BaHfO6SnSr (I-4) by MACE-MPA-0 (machine-learned potential) → enthalpy of formation -2.95 eV/atom
ordered Ga0.5In1.5O3 (R3) by optB88-vdW → enthalpy of formation -1.90 eV/atom
GaIn3S3Se, sheet by PET-OMat-S (machine-learned potential) → enthalpy of formation -0.55 eV/atom
CdTi (P4/nmm) by PW91 (remark: doubtful: it includes the strain energy of another functional's geometry) → enthalpy of formation -0.05 eV/atom
α-rhodium(III) oxide by DFT-PBE → enthalpy of formation -0.67 eV/atom [experiment: Rh2O3 (phase not stated): formation enthalpy -91.5 kcal/mol (298 K)]
AlGa2In3Se6, sheet by DFT-r2SCAN (remark: doubtful: it includes the strain energy of another functional's geometry) → enthalpy of formation -0.68 eV/atom
Ge4S2SeTe (Pm) by DFT-PBEsol (remark: doubtful: it includes the strain energy of another functional's geometry) → enthalpy of formation -0.20 eV/atom
GePt6Si2 (P-6) by PET-OMat-S (machine-learned potential) → enthalpy of formation -0.54 eV/atom
In3GaSe2S2 (P3m1) by PBE+D3(BJ) → enthalpy of formation -0.54 eV/atom
IrMn3 (P6_3/mmc) by DFT-PBEsol → enthalpy of formation -0.20 eV/atom
Ge3O8Ti (Immm) by DFT-PBE → enthalpy of formation -1.95 eV/atom
zincblende aluminum nitride by revPBE (remark: doubtful: it includes the strain energy of another functional's geometry) → enthalpy of formation -1.18 eV/atom [experiment: AlN (P63mc): formation enthalpy -318 kJ/mol, or -1.65 eV/atom (298 K, Kubaschewski thermochemical tables)]
epsilon-InSe (P-6m2) by SevenNet-l3i5 (machine-learned potential) (remark: doubtful: it includes the strain energy of another functional's geometry) → enthalpy of formation -0.51 eV/atom [experiment: InSe (phase not stated): formation enthalpy -118 kJ/mol (298.15 K)]
InNbO4 (P2/c) by DFT-PBE → enthalpy of formation -2.27 eV/atom
Au2Sc (I4/mmm) by PET-OMAD-S (machine-learned potential) → enthalpy of formation -0.85 eV/atom [experiment: formation enthalpy -250.2 kJ/mol, or -0.8644 eV/atom (high-temperature direct synthesis calorimetry)]
AlAs6Ga4Sc (Cm) by PET-OMAD-S+D3(BJ) (machine-learned potential) → enthalpy of formation -0.33 eV/atom
As2Ga5P2Sb (I-4m2) by DFT-PBE (remark: doubtful: it includes the strain energy of another functional's geometry) → enthalpy of formation -0.31 eV/atom
BiSbTe3 (C2/m), sheet, 1-layer-thick film by PET-OMat-S (machine-learned potential) (remark: doubtful: it includes the strain energy of another functional's geometry) → enthalpy of formation -0.17 eV/atom
MoS2TaTe2 (Cm), sheet, 1-layer-thick film by PBE+D3(BJ) → enthalpy of formation -0.52 eV/atom
BrNaO3 (P2_13) by DFT-PBEsol → enthalpy of formation -0.66 eV/atom [experiment: formation enthalpy -334.1 kJ/mol (298.15 K, National Bureau of Standards evaluation of thermochemical measurements)]
GeMoSi3W (Amm2) by PET-MAD-S 1.6 (machine-learned potential) → enthalpy of formation -0.27 eV/atom
HfS2Se4Sn2 (Cm) by SevenNet-l3i5+D3(BJ) (machine-learned potential) → enthalpy of formation -0.75 eV/atom
AlGa3P2As2 (Pm) by DFT (LDA) → enthalpy of formation -0.42 eV/atom
Cd2Hg2SSe3 (Pm) by DFT-PBEsol → enthalpy of formation -0.38 eV/atom
COZr2 (R-3m) by DFT-PBE → enthalpy of formation -1.83 eV/atom
O4VW (Cmmm) by RPBE (remark: doubtful: it includes the strain energy of another functional's geometry) → enthalpy of formation -2.05 eV/atom
YAlO3 (R-3c) by DFT-PBE → enthalpy of formation -3.31 eV/atom [experiment: YAlO3 (perovskite, Pnma): formation enthalpy -1813.4 kJ/mol (298 K)]
C6Ge2Si3Sn (P-62m) by r²SCAN+rVV10 → enthalpy of formation 0.66 eV/atom
ordered Cd0.5Zn0.5Se (Cm) by DFT-PBE (remark: doubtful: it includes the strain energy of another functional's geometry) → enthalpy of formation -0.63 eV/atom
N7Sc5Y2 (C2/m) by DFT-PBE → enthalpy of formation -2.05 eV/atom
Ag4Gd3Li (Im-3m) by DFT-PBEsol → enthalpy of formation -0.21 eV/atom
AuCuSn (I4/mmm) by DFT-PBE (remark: doubtful: it includes the strain energy of another functional's geometry) → enthalpy of formation -0.03 eV/atom